{"compound": "Na5InO4", "space_group": "Fmmm, No. 69", "system": "spin-restricted", "method": "r2SCAN", "computed E_g^dir [eV]": 1.90}
{"compound": "LaRhIrSnGe", "space_group": "P4/nmm, No. 129", "method": "r2SCAN", "net magnetization [μ_B/atom]": 0.0}
{"compound": "ThOS", "space_group": "P4/nmm", "method": "an optimally tuned hybrid with spin-orbit coupling", "computed band gap [eV]": 2.3, "measured": "band gap 2.22 eV (single crystal, single-crystal optical absorption)"}
{"compound": "Li2BeSiO4", "space_group": "I-4, No. 82", "method": "r2SCAN", "volume [Å3/atom]": 9, "measured": "Li2BeSiO4 (Pc): volume 8.88 Å³/atom (diffraction)"}
{"compound": "CsRbO", "space_group": "C2/m, No. 12", "method": "vdW-DF-cx", "formation energy [eV per atom]": -1.1}
{"compound": "Be2AlCN", "space_group": "Pnma", "method": "r2SCAN", "volume [Å3/atom]": 8}
{"compound": "RbMnFeF6", "space_group": "P4/nmm, No. 129", "method": "r2SCAN+U", "net magnetization [μ_B/atom]": 0.0}
{"compound": "TlSbF4", "space_group": "P2_1/c, No. 14", "method": "r2SCAN", "D_calc [g/cm^3]": 6.26, "energy relative to the most stable decomposition products [meV atom⁻¹]": 0, "cohesive energy of the solid [eV per atom]": 3.69}
{"compound": "CsIF4", "space_group": "I4/mcm, No. 140", "method": "HSE06", "computed band gap [eV]": 4.8}
{"compound": "Li3CuSbO5", "space_group": "P-1, No. 2", "method": "PBEsol", "formation energy [eV per atom]": -1.6}
{"compound": "ScNiGa", "space_group": "P-62m, No. 189", "method": "r2SCAN", "net magnetization [μ_B/atom]": 0.0}
{"compound": "Zn(HSeO3)2·2H2O", "space_group": "P2_1/c, No. 14", "method": "r2SCAN+rVV10", "formation energy [eV per atom]": -1.0, "measured": "Zn(HSeO3)2(H2O)2 (phase not stated): formation enthalpy -1775.3 kJ/mol (298 K, approximate, derived from dissolution enthalpy, acid solution calorimetry)"}
{"compound": "B3O4F", "space_group": "P2_1/c, No. 14", "method": "r2SCAN", "volume [Å3/atom]": 12}
{"compound": "RbFeAs", "space_group": "P4/nmm, No. 129", "method": "r2SCAN", "site magnetic moment (max.) [Bohr magnetons]": 3.01, "saturation magnetization [T]": 0.00, "absolute spin polarisation at the Fermi level [%]": 0.0, "energetic preference for ferromagnetism over the lowest-lying alternative ordering [meV per magnetic atom]": -270.2}
{"compound": "Li5Fe2O7", "space_group": "C2/c, No. 15", "method": "r2SCAN+U", "D_calc [g/cm^3]": 3.68, "energy relative to the most stable decomposition products [meV atom⁻¹]": 12}
{"compound": "SrAu2Ga2", "space_group": "P4/nmm, No. 129", "method": "r2SCAN", "formation energy [eV per atom]": -0.6}